DFT results

[MACE-MPA-0 (machine-learned potential)] AlRu2Nb (No. 123), -0.5% biaxial strain in the (100) plane: volume per atom = 14.9 Å^3/atom [experimental value: unstrained AlRu2Nb (Fm-3m): volume 14.43 Å³/atom (diffraction)]
[DFT-r2SCAN] Bi2Sc6SbTe3 (No. 12), -1.5% biaxial strain in the (001) plane: volume per atom = 25.7 Å^3/atom
[DFT-PBEsol] TaSrNO2 (No. 46), -3% biaxial strain in the (001) plane: volume per atom = 12.5 Å^3/atom
[SevenNet-l3i5 (machine-learned potential)] Ti6W5Co (Immm): volume per atom = 15.6 Å^3/atom
[DFT-r2SCAN] SnGe2SiO8 (No. 65): volume per atom = 9.6 Å^3/atom
[DFT-r2SCAN] Co3RuAg6Cu6 (Pm) (remark: doubtful): volume per atom = 13.9 Å^3/atom
[MACE-MPA-0 (machine-learned potential)] Mn3Pt (P-4m2) (remark: doubtful): volume per atom = 13.5 Å^3/atom [experimental value: Mn3Pt (Pm-3m): volume 14.08 Å³/atom (diffraction)]
[DFT-HSE06] HfRb2ClBr5 (No. 107): volume per atom = 35.0 Å^3/atom
[PET-OMat-S (machine-learned potential)] Ge4Si3C (No. 160): volume per atom = 19.5 Å^3/atom
[DFT-PBEsol] Zn5Cd3S4Se4 (No. 156), at 2 GPa: volume per atom = 22.1 Å^3/atom
[r2SCAN+D3(BJ)] Mo2ReS3Se3 (No. 156): volume per atom = 19.0 Å^3/atom
[PET-OMAD-S (machine-learned potential)] Hf2CN (C2/m): volume per atom = 11.8 Å^3/atom
[MACE-MPA-0 (machine-learned potential)] Al2InMn (No. 139): volume per atom = 16.8 Å^3/atom
[DFT-PBEsol] GaInNi2Fe4 (No. 115): volume per atom = 12.2 Å^3/atom
[rMS-RPBEl] WU2 (No. 139): volume per atom = 18.4 Å^3/atom
[DFT-r2SCAN] Ta5B6 (Cmmm): volume per atom = 10.7 Å^3/atom [experimental value: volume 10.61 Å³/atom (diffraction)]